crystal & symmetry & system & experiment & functional & remark & bulk modulus B [GPa] \\
\hline
tetragonal La₂PN & P4/mmm & on the lattice of Y2PN & - & DFT-PBE & - & 172 \\
trigonal KAgI₂ (potassium diiodoargentate) & P3̄m1 & - & - & PET-MAD-S 1.6 (machine-learned potential) & - & 22 \\
β-indium monoselenide & P6₃/mmc & - & InSe (3-layer polytype, R3m): bulk modulus = 35 GPa (ultrasonic measurement) & PBE+D3(BJ) & - & 28 \\
tetragonal LiNa₂SbI₆ & P4/m & - & - & DFT-PBE & - & 13 \\
trigonal PbSi₃C₄ & P3m1 & - & - & DFT (LDA) & - & 192 \\
Ni & Fm-3m & - & bulk modulus = 177.3 GPa (soft) & DFT-r2SCAN & - & 220 \\
B1 scandium antimonide & - & - & bulk modulus = 58 GPa (powder, synchrotron X-ray diffraction under pressure) & DFT (LDA) & - & 78 \\
CuAl3 & P4/mmm & - & - & EAM (force field) & - & 150 \\
rhombohedral ordered NaLiS₀.₅Se₀.₅ & R3m & - & - & DFT-PBEsol & - & 32 \\
tetragonal TaMoC₂ & P4/mmm & - & - & DFT-r2SCAN & - & 340 \\
monoclinic Lu₃In₂P₅ & C2/m & - & - & SevenNet-l3i5 (machine-learned potential) & - & 89 \\
CeO2 & I41/amd & - & CeO2 (cerianite, Fm-3m): bulk modulus = 230 GPa (powder, isothermal, K' assumed 4, diamond anvil cell XRD) & DFT-PBE & - & 120 \\
Cd2SeTe & P2 & - & - & Stillinger-Weber (force field) & - & 55 \\
rock salt zirconium nitride & Fm3̄m & - & bulk modulus = 248 GPa & DFT-PBE & - & 251 \\
orthorhombic PTaO₄ & Cmcm & - & - & DFT-PBE & - & 136 \\
ε-iron & - & - & Fe (Im-3m): bulk modulus = 168 GPa (293 K) & DFT-r2SCAN & doubtful & 320 \\
monoclinic ordered Cd₀.₈₇₅Hg₀.₁₂₅Te & Cm & - & - & SevenNet-0 (machine-learned potential) & - & 35 \\
trigonal PtAuSn₂ & P3̄m1 & - & - & PET-OMat-S (machine-learned potential) & - & 91 \\
tetragonal ordered In₀.₅Sc₀.₅N & P4/mmm & - & - & DFT-PBE & - & 177 \\
hexagonal ordered Ta₀.₅Nb₀.₅C & P6̄ & - & - & SevenNet-0 (machine-learned potential) & - & 297 \\
monoclinic ordered Sb₂S₀.₅Te₂.₅ & Pm & - & - & PET-OMAD-S+D3(BJ) (machine-learned potential) & - & 44 \\
rhombohedral As₂SeTe₂ & R3̄m & - & - & PBE+D3(BJ) & - & 44 \\
tetragonal BaSnHf₂O₆ & P4/mmm & - & - & MACE-MPA-0 (machine-learned potential) & - & 167 \\
diaspore (HAlO₂) & Pnma & - & bulk modulus = 145.3 GPa (ultrasonics by Haussühl) & PBE+D3(BJ) & - & 156 \\
CdTe (cadmium telluride) & - & - & bulk modulus = 42.1 GPa & DFT-r2SCAN & - & 41 \\
trigonal CoAg₂Al₃ & P3m1 & - & - & MACE-MPA-0 (machine-learned potential) & - & 102 \\
cubic GaY₃N₄ & P4̄3m & - & - & PET-OMAD-S (machine-learned potential) & - & 124 \\
BaSrAsCl & P4/mmm & - & - & PET-OMat-S (machine-learned potential) & - & 32 \\
orthorhombic InGaAsBi & Pmm2 & - & - & DFT (LDA) & - & 52 \\
cubic SnSiO₃ & Pm3̄m & - & - & DFT-PBE & - & 203 \\
orthorhombic Ru₃IrO₈ & Cmmm & - & - & DFT-PBE & - & 260 \\
NiAs2 & Fm-3m & - & - & DFT-PBEsol & - & 129 \\